DFT results

compound  symmetry  system  method  remark  result  lab value
CoIn₅ intermetallic  I4/mcm, No. 140  Ni dopant on a Co site (Ni_{Co}), substituted fraction x = 1/4  DFT (LDA)  doubtful: it includes the strain energy of another functional's geometry  substitution energy E_sub -0.46 eV  -
rubidium iridium oxide (Rb₃IrO₄)  I4/mmm, No. 139  Pt dopant on an Ir site (Pt_{Ir}), substituted fraction x = 1/4  PET-OMat-S (machine-learned potential)  -  substitution energy E_sub 1.10 eV  -
Na2MgC2O6  R-3  B substituting for C, 1 in 8  DFT (LDA)  -  total magnetization of the cell 0.999 Bohr magnetons; maximum local spin moment 0.177 Bohr magnetons  -
Hf6VSb2  P-62m  -  PBEsol+DMFT  -  largest screened d-shell local moment in the paramagnetic phase 0.258 Bohr magnetons; largest instantaneous d-shell magnetic moment 1.881 Bohr magnetons; m*/m_band 1.067  -
Ti₄AuC₂Sb  P6̄m2, No. 187  neutral Au-site vacancy (V_{Au}), supercell size: 32 atoms, reference: pure elements  MACE-MPA-0 (machine-learned potential)  -  formation energy E_f 1.72 eV  -
Sr₈Te₅Se  C2/m, No. 12  -  PET-OMAD-S (machine-learned potential)  -  heat of formation -1.49 eV/atom  -
radium palladium oxide (Ra₂PdO₃)  Immm, No. 71  (001) face, 13.5 Å slab  r²SCAN+SOC  -  ionisation energy 2.03 eV  -
Sr₂Au₂Al intermetallic  Fdd2, No. 43  (100) face, 10.8 Å slab  DFT-r2SCAN  -  mean nearest-neighbor separation 2.814 Å; slab thickness d between the centres of the outermost atoms 10.20 Å; shortest interatomic distance 2.533 Å  -
(010) Cs₂Cd₂OSe₂ surface  C2/m, No. 12  6.5 Å slab  DFT-HSE06  -  mean nearest-neighbor separation 2.496 Å; slab thickness d between the centres of the outermost atoms 4.806 Å; shortest interatomic distance 2.024 Å  -
indium gallium oxide (InGaO₃)  Cmc2₁, No. 36  -  HSE06+D3(BJ)  -  calculated energy gap 3.21 eV  InGaO3 (β-Ga2O3 type, C2/m): band gap = 3.3 eV (approximate)
scandium niobium arsenide (ScNbAs)  P4/nmm, No. 129  Ti dopant on a Sc site (Ti_{Sc}), substituted fraction x = 1/8  DFT-r2SCAN  -  unit cell dimension a 3.841 Å; cell parameter along the c axis 7.416 Å; mean dopant-site bond length (CN = 5) 2.765 Å; relative change in volume per atom -1.213 %  -
thallium chromium fluoride (Tl₂CrF₆)  P3̄m1, No. 164  (112̄0) face, 8.7 Å slab  WC  -  net magnetization 0.22 μ_B/atom  -
CsSrN9  C2/c  neutral Sr vacancy, 44-atom cell  HSEsol  -  calculated widest DOS gap near the Fermi level E_F 4.104 eV; calculated E_gap (HOMO-LUMO) 0.957 eV; total magnetization of the cell 2 Bohr magnetons; maximum local spin moment 0.198 Bohr magnetons  -
rubidium gold sulfide (RbAuS₂)  P4/mbm, No. 127  -  DFT-r2SCAN  doubtful  hole effective mass (harmonic mean over directions) 0.998 m_0  -
K₂PtC₆N₆  P3̄1m, No. 162  As dopant on a C site (As_{C}), substituted fraction x = 1/18  DFT-r2SCAN  -  total magnetization of the cell 1 Bohr magnetons; maximum local spin moment 0.521 Bohr magnetons  -
RhPt₂Al₄ intermetallic  C2/m, No. 12  -  DFT-r2SCAN  -  calculated energy gap 0.00 eV  -
Co₄Pd intermetallic  R3̄m, No. 166  (112̄0) face, 7.6 Å slab  SevenNet-l3i5 (machine-learned potential)  -  surface formation energy 2.05 J/m²  -
Fe5Ga  Cmmm  -  OFR2  -  DOS near E_F (about ±0.2 eV) 0.690 states/eV per atom; spin polarization near E_F -27.77 %; maximum local spin moment 2.497 Bohr magnetons  -
CaPd₁₂ intermetallic  P6/mmm, No. 191  Cd dopant on a Pd site (Cd_{Pd}) (15-fold site), 2.78% Cd doping  N12  -  DOS near E_F (about ±0.4 eV) 1.390 states/eV per atom  -
PbCd₃SeS₃  Cm, No. 8  -  DD-r²SCANH  -  calculated energy gap 2.46 eV  -
lutetium oxide (LuO₂)  C2/m, No. 12  As dopant on an O site (As_{O}) (next to 1 O), substituted fraction x = 1/16  HSEsol  -  calculated widest DOS gap near the Fermi level E_F 2.175 eV; calculated E_gap (HOMO-LUMO) 1.184 eV; total magnetization of the cell 1 Bohr magnetons; maximum local spin moment 0.153 Bohr magnetons  -
zinc telluride  P6₄22, No. 181  -  DFT-HSE06  -  calculated widest DOS gap near the Fermi level E_F 1.362 eV; calculated E_gap (HOMO-LUMO) 1.362 eV  ZnTe (F-43m): band gap = 2.26 eV
HfZr₂Sc₃CoBi₂  Amm2, No. 38  -  MACE-MPA-0 (machine-learned potential)  -  mean atomic volume 22.0 A^3/atom  -
MnCo₅Al₄ intermetallic  P4/mmm, No. 123  -  r²SCAN+rVV10  -  DOS near E_F (about ±0.4 eV) 0.406 states/eV per atom; spin polarization near E_F 26.77 %; maximum local spin moment 3.215 Bohr magnetons  -
Mg3Y3CuSi2  P-62m  -  OFR2  -  DOS near E_F (about ±0.4 eV) 0.366 states/eV per atom  -
Cd₃Hg₃S₄Se₂  P3m1, No. 156  neutral S-site vacancy (V_{S}) (site 1 of 4), periodic cell with 36 atoms  DFT-HSE06  -  calculated E_gap (HOMO-LUMO) 0.997 eV  -
Ta₃WS₆Te₂  P1, No. 1  neutral S-site vacancy (V_{S}) (site 5 of 6), periodic cell with 24 atoms  rVV10  -  average nearest-neighbor outward relaxation at the defect site 0.088 Å; maximum host-atom displacement 0.329 Å  -
strontium magnesium germanide (SrMgGe)  Pnma, No. 62  (001) face, 4.2 Å slab  DFT-PBEsol  -  ionisation energy 2.40 eV  -
lead cadmium sulfide (Pb₂CdS₃)  Immm, No. 71  (001) face, 18.2 Å slab  LAK  -  ionisation energy 4.53 eV  -
(100) BaCaCdPAs surface  Cmc2₁, No. 36  4.4 Å slab  DFT-r2SCAN  -  ionisation energy 2.61 eV  -
Mg3MoO6  R-3  neutral H interstitial, 40-atom cell  DD-RSH-CAM  doubtful  calculated widest DOS gap near the Fermi level E_F 3.049 eV  -
Sr₆Au₉Ag₃Al₁₀Cd₂  P1, No. 1  middle one of the dopant pairs  PET-MAD-S 1.6 (machine-learned potential)  doubtful  defect–defect interaction energy (negative if attractive) 0.056 eV  -